Simulation summary

With PET-MAD-S 1.6 (machine-learned potential), we obtain for AlN₄Sc₃ in R3̄m an atomic volume of 10.5 Å3/atom.
Calculations on Cl₈HfZr in P1̄ with SevenNet-0+D3(BJ) (machine-learned potential) yield an atomic volume of 26.7 Å3/atom.
Experiment gives CuAlO2 (P63/mmc) a volume of 9.99 Å³/atom (diffraction). With SevenNet-l3i5 (machine-learned potential), we obtain for 2H-CuAlO2 in P63/mmc an atomic volume of 10.2 Å3/atom.
Calculations on Si₂TiZr in Pmc2₁ with DFT (LDA) yield an atomic volume of 15.7 Å3/atom.
Measurements on FeTe2 (Pnnm) find a volume of 21.44 Å³/atom (diffraction). Calculations on marcasite FeTe₂ with DFT (PBE) yield an atomic volume of 21.4 Å3/atom.
With DFT (PBEsol), we obtain for AlSSeTl in R3m an atomic volume of 21.7 Å3/atom.
As measured, O2Si (P3221) has a volume of 12.56 Å³/atom (diffraction). With MACE-MPA-0 (machine-learned potential), we obtain for quartz (O₂Si) in P3₂21 an atomic volume of 13.4 Å3/atom.
In experiments on O3Te (R-3c), the volume is 11.27 Å³/atom (diffraction). With DFT (PBE), we obtain for O₃Te in Pnma an atomic volume of 12.2 Å3/atom.
With DFT (PBEsol), we obtain for eta-N₃Ta₂ an atomic volume of 9.8 Å3/atom.
With DFT (LDA), we obtain for GaIn₃Sb₄ in P4̄3m an atomic volume of 32.2 Å3/atom.
Experiment gives Ba2H3NO6 (P-62m) a volume of 13.09 Å³/atom (150 K, diffraction). With MACE-MPA-0 (machine-learned potential), we obtain for Ba₂H₃NO₆ in P6̄2m an atomic volume of 13.8 Å3/atom.
Calculations on MgZn5O6 in C2 with MACE-MPA-0 (machine-learned potential) yield an atomic volume of 12.4 Å3/atom.
When HgSe (F-43m) is measured, the volume is 28.07 Å³/atom (diffraction). With DFT (r2SCAN), we obtain for zinc-blende HgSe in F-43m an atomic volume of 29.7 Å3/atom.
Calculations on Cl₂MgNa₄Te₂ in I4/mmm with DFT (r2SCAN) yield an atomic volume of 25.7 Å3/atom.
Calculations on Hf₆O₁₆SnZr in Amm2 with MACE-MPA-0 (machine-learned potential) yield an atomic volume of 11.5 Å3/atom.
With PET-OMat-S (machine-learned potential), we obtain for wurtzite AlP in P6₃mc an atomic volume of 20.9 Å3/atom.